First-principles data

| Compound | Space group | Case | Functional | Remark | ω_max(Γ) [1/cm] | measured |
|---|---|---|---|---|---|---|
| LaScAl2O6 | R32 | - | MACE-MPA-0 (machine-learned potential) | without LO-TO splitting | 737 | - |
| griceite (lithium fluoride) | - | -0.8% uniaxial strain along [001] | DFT-LDA | without LO-TO splitting | 375 | unstrained LiF (Fm-3m): highest zone-centre phonon 305.2 cm⁻¹ |